First-principles data

| Crystal | Space group | System | Theory | Calculated band gap [eV] | experiment |
|---|---|---|---|---|---|
| (CH4)(S8) | P4/n | - | r2SCAN+rVV10 | 2.49 | - |
| Hf₃Sc₆C₆Sb₂ | P3̄1m | - | r²SCAN | 0.00 | - |
| Ag2ZrCl6 | P42/mnm | - | r2SCAN+rVV10 | 2.22 | - |
| CoSe | F-43m | - | r2SCAN+rVV10 | 0.83 | - |
| YSI | R3m | - | HSE06+D3 | 3.59 | - |
| Sn₃Sr₉O₂ | P3̄m1 | - | HSE | 0.34 | - |
| Zn₈Cu₁₆BiSi₇Te₃₁I | Cm | - | HSEsol | 1.03 | - |
| Nb₃ScO₆ | R3̄ | - | r²SCAN | 0.46 | - |
| spinel Sc₂FeS₄ | - | - | r²SCAN | 0.28 | - |
| Lu₂Ba₃O₆ | I4/mmm | - | HSE | 3.87 | - |
| Zn₃Co | P6₃/mmc | - | r2SCAN+rVV10 | 0.00 | - |
| Al₃LaC₃ | P6₃/mmc | - | HSE | 0.00 | - |
| Ta₆MgO₁₆ | Pm | - | HSE | 3.59 | - |
| Al₂H₆B₃C₃P₅O₂₀ | P2₁ | - | HSEsol | 6.72 | - |
| KNaTl2Te4 | P4/mcc | - | HSE | 0.29 | - |
| Li₄NH | I4₁/a | - | r²SCAN | 2.47 | - |
| Ti₃Mg₂Se₈ | P2₁3 | - | HSE | 1.18 | - |
| SiB₆CP₆ | R3m | - | TASK | 1.04 | - |
| Be₄CdTe₅ | P4̄m2 | - | r2SCAN+rVV10 | 1.92 | - |
| CaLi₂OS | P6₃/mmc | - | r2SCAN+rVV10 | 4.30 | - |
| HgMgGe₂P₄ | I4̄ | - | DD-r2SCANH with spin-orbit coupling | 1.84 | - |
| Cd₃Y₄F₁₈ | I4̄3m | - | HSE | 6.81 | - |
| TlBO₂ | P4₁ | - | HSE | 3.63 | - |
| CdGeAs2N4 | P21 | - | r2SCAN+rVV10 | 2.27 | - |
| HfAc₂Se₅ | Pnma | - | HSE | 1.73 | - |
| Ir₂₄Ni₁₁Sb | Pmmm | - | r²SCAN | 0.00 | - |
| Cd₃Na₁₄Sb₄O₂₀ | P1 | - | HSE | 3.52 | - |
| B2CS | I-42d | - | HSE | 2.21 | - |
| AgGa6Br6Cl5 | P1 | - | evGW0 | 3.05 | - |
| half-Heusler RhScTe | - | - | r²SCAN | 0.84 | - |
| tetragonal SnTiO₃ | - | - | HSE | 2.13 | SnTiO3 (R-3): band gap 1.82 eV (powder, diffuse reflectance) |
| WVNaRb₄O₄F₈ | Pmm2 | start: r²SCAN | GW (G0W0 from r2SCAN) | 6.62 | - |